Calculated properties

* bcc Ta: DFT-r2SCAN mean atomic volume 18.1 Å³/atom [expt.: volume 18.01 Å³/atom (diffraction)]
* Pb3GeO5 in P21: DFT-HSE06 mean atomic volume 17.9 Å³/atom [expt.: volume 16.69 Å³/atom (diffraction)]
* MgTi₂O₂(PO₄)₂ in P2₁/c: r²SCAN0 mean atomic volume 11.4 Å³/atom
* RaZr₂O₅ in C2/m: DFT-r2SCAN mean atomic volume 15.5 Å³/atom
* Si₂(CN₂)N₂ in Aea2: DFT-HSE06 mean atomic volume 13.2 Å³/atom
* AcAl₃ in P6₃/mmc: DFT-r2SCAN mean atomic volume 24.4 Å³/atom
* KLaTa2O7 in Amm2: DFT-HSE06 mean atomic volume 15.3 Å³/atom
* Ga₂AlTe₃ in C2/m: DFT-r2SCAN mean atomic volume 32.4 Å³/atom